Calculated properties

formula; space group; method; result; observed
B2 RuSi; -; DFT (PBEsol); "logarithmic average phonon frequency ω_log 19.6 meV; λ⟨ω²⟩ 96 meV²"; -
rhombohedral tin arsenide Sn4As3; #166; DFT (PBEsol); bulk resistivity at room temperature 17.2 uOhm cm; resistivity = 34 μΩ cm (single crystal, in the basal plane, 300 K, four-probe)
tetragonal Cs3PO4; #121; r2SCAN meta-GGA; atomic volume 22.9 Å³ per atom; -
rhombohedral CaGeO3; #167; DD-r2SCANH with spin-orbit coupling; computed energy band gap 4.86 eV; -